Simulation summary

| Formula | Space group | Functional | Result | measured |
|---|---|---|---|---|
| PbF2 | P-62m | r²SCANh | volume 15.4 Å³/atom | PbF2 (Fm-3m): volume 18.02 Å³/atom (diffraction) |
| K2Ti5O8N2 | C2/m | r²SCAN+rVV10 | bulk modulus 113 GPa | - |
| Cs2Xe6S | Fm-3m | r²SCAN | net magnetic moment 0.00 μB/atom | - |
| KCuThS3 | Cmcm | r²SCAN | volume 25.1 Å³/atom | - |